Computed values

At the rVV10 level, a 2D form of UO2Br in Cmcm (1-layer) shows an average nearest-neighbor distance of 2.334 angstrom, a height difference Δz between the highest and lowest atoms of 7.632 angstrom, a cell parameter a of 4.016 angstrom and a lattice constant b of 4.168 angstrom.

At the DFT-PBEsol level, Ga substituting for Zn in La2ZnPtO6 in C2/m (1 in 4) shows an energy of substitution of -0.02 eV.

At the MS0 level, HgTl2PbBr4 in C2/m shows a computed bandgap of 2.20 eV.

At the DFT (LDA) level, the (100) surface of Sc4Ge2O in I4/mmm (thickness t = 6.2 Å) shows a work function φ of 3.49 eV.

At the r2SCAN-L level, Zn substituting for Pt (site 1 of 4) in CoPt4Ni3Si8 in Pm (1 in 8) shows a D(E) averaged from about 0.4 eV below to about 0.4 eV above EF of 0.286 states/eV per atom.

At the vdW-DF2 level, the (10-10) surface of delafossite copper gallium oxide in R-3m (thickness t = 4.3 Å) (remark: doubtful: it includes the strain energy of another functional's geometry) shows a surface energy γ of 1.56 J m⁻².

According to DFT-HSE06, ordered Cd0.25Zn0.75O in P21 has a computed largest energy gap near the Fermi level of 2.001 eV and a computed E_LUMO − E_HOMO of 2.001 eV. In experiments on Cd0.25Zn0.75O (alloy, P63mc), the band gap is 2.46 eV (film, near-band-edge luminescence).

At the DFT-HSE06 level, a V_O^{0} center (next to 1 Ge and 2 Hf) in Hf2TiGeO8 in P2/m (vs. pure elements, 24 atoms/cell) (remark: doubtful: it includes the strain energy of another functional's geometry) shows a formation energy of 5.40 eV.